First-principles data

chromium(III) nitride (space group I4/mmm)
functional: BLYP
computed band gap: 0.00 eV

tantalum titanium carbide Ta2TiC3 (space group C2/m), -4.5% [100] uniaxial strain, lateral dimensions fixed
functional: PBE
computed band gap: 0.00 eV

TaNb3As2Bi2 (space group Pmm2), +4.5% [001] uniaxial strain, lateral dimensions fixed
functional: LDA
computed band gap: 0.00 eV

MgCr2O4 (space group Fd-3m)
functional: r2SCAN
remark: not the ground state; doubtful
computed band gap: 1.78 eV
lab value: MgCr2O4 (Fd-3m): band gap 3.47 eV (nanostructure, UV-vis absorbance)

ZrGeTe4 (space group Cmc2_1), uniaxial strain ∥ [001]: -3.6%
functional: PBE0@PBE
computed band gap: 1.38 eV
lab value: unstrained ZrGeTe4 (Cmc21): band gap 0.5 eV (photoresponse onset)

WSn3S7Se, ultrathin sheet
functional: PBE
computed band gap: 0.00 eV

Mg5ZnO6 (space group Cmmm), at 7.5 GPa
functional: r2SCAN
computed band gap: 3.79 eV

tin zirconium titanium oxide Sn2ZrTiO6 (space group Pmm2)
functional: HSE03
remark: doubtful: the step to a band edge, which was taken from another method's bands, may not hold here
computed band gap: 2.58 eV